| formula | space group | expt. | theory | atomic volume [Å^3/atom] |
|---|---|---|---|---|
| tetragonal TaOBr3 | P4_2/mnm | - | r²SCAN+rVV10 | 26 |
| monoclinic BaZnF4 | P2_1/c | BaZnF4 (Cmc21): volume 14.72 Å³/atom (113 K, diffraction) | DFT (r2SCAN) | 15 |
| hexagonal Cr2Te2Se | P6_3/mmc | - | r²SCAN+rVV10 | 24 |
| cubic Ti3NiPd2O | Fd-3m | - | DFT (r2SCAN) | 13 |
| monoclinic Ti2O3 | Cc | Ti2O3 (R-3c): volume 10.53 Å³/atom (diffraction) | r²SCAN+U | 11 |
| Cs2Cu7Nb3Te12 | Imm2 | - | DFT (r2SCAN) | 31 |
| rock-salt HfN | Fm-3m | volume 11.53 Å³/atom (diffraction) | DFT (r2SCAN) | 12 |
| orthorhombic PbThTeO6 | P2_12_12_1 | - | DFT-PBEsol | 15 |
| (NF3)(CF4) | Pc | - | r²SCAN+rVV10 | 13 |
| monoclinic KPb2F5 | P2_1/c | - | DFT (r2SCAN) | 17 |
| trigonal Sr2LaTi3O9 | P-3c1 | - | DFT (r2SCAN) | 12 |
| tetragonal Fe3Ni | P4/mmm | - | DFT (r2SCAN) | 12 |
| monoclinic MgV3O7 | Cm | - | r²SCAN+U | 12 |
| tetragonal VBO4 | I4_1/amd | - | DFT (r2SCAN) | 8 |
| tetragonal Mg30NiCrO32 | P4/mmm | - | r²SCAN+U | 9 |
| CsCl2F | Pnma | - | DFT (r2SCAN) | 28 |
| Cs8AuIn8Ga3 | R-3c | - | DFT (r2SCAN) | 43 |
| tetragonal Th2Pa2SnN4Te | P4/mmm | - | DFT (r2SCAN) | 21 |
| Si7Se12S2 | Ibam | - | hybrid DFT (HSE06) | 35 |
| trigonal KAuBiBr | P-3m1 | - | optB86b-vdW | 42 |
| LaB12 | Fm-3m | - | DFT (r2SCAN) | 11 |
| orthorhombic Cs2CdGeTe4 | Pca2_1 | - | r²SCAN+rVV10 | 40 |
| orthorhombic InSb3S6 | Cmc2_1 | - | HSE06+D3 | 24 |
| orthorhombic TbReCo | Imma | - | DFT (r2SCAN) | 17 |